DFT results

Nb₂LiCsO₆ (space group No. 147) by r2SCAN => magnetic moment per atom 0.00 μ_B/atom
Ti2TaC2 (space group P63/mmc) by r2SCAN => maximum local magnetic moment 0.17 Bohr magnetons, magnetisation μ0M 0.13 T, abs((N_↑ − N_↓)/(N_↑ + N_↓)) at EF 12 %, FM stabilisation energy against the most favourable competing order 18 meV per magnetic atom
Ca₃CsI₆ (space group No. 2) by r²SCAN+rVV10 => first-step mass loss due to I release 37.5 %
BeBa₃Se₄ (space group No. 217) by r²SCAN+rVV10 => heat of formation -1.83 eV atom⁻¹
beta-MoSi₂ by r2SCAN => V/N 13.3 A^3/atom [measured: MoSi2 (I4/mmm): volume = 13.42 Å³/atom (diffraction)]
YNi4As2 (space group P42/mnm) by PBEsol+DMFT at 600 K with a fixed double counting => magnetic-ion PDOS normalized to the total DOS at the poorer DMFT gap edge (0 when the gap is absent or determined by a wide band) 0.0 %
MnCuRb₂F₆ (space group No. 139) by r²SCAN+U => heat of formation -2.69 eV atom⁻¹
Fe₂Ca₂O₅ (space group No. 11) by r²SCAN+U => V/N 12.2 A^3/atom [measured: Fe2Ca2O5 (Pnma): volume = 12.40 Å³/atom (diffraction)]
CdCsAs (space group No. 129) by PBE => V/N 33.4 A^3/atom
SrZrF6 (space group Pmn21) by r2SCAN => V/N 13.0 A^3/atom
Sr(OH)₂·2H₂O (space group No. 42) by r²SCAN+rVV10 => magnetic moment per atom 0.00 μ_B/atom
ZrMn₂N₄ (space group No. 227) by r2SCAN => volumetric mass density 5.61 g/cm^3, cohesive energy 5.27 eV atom⁻¹
AuYTe₂ (space group No. 113) by r²SCAN+rVV10 => magnetic moment per atom 0.00 μ_B/atom
Re₇U₄Si₆ (space group No. 229) by PBE => heat of formation -0.46 eV atom⁻¹
PdRhMgH₅ (space group No. 99) by r2SCAN => calculated energy gap 0.00 eV
HgCuSbSe₃ (space group No. 36) by HSE06 => calculated Eg (direct) 1.19 eV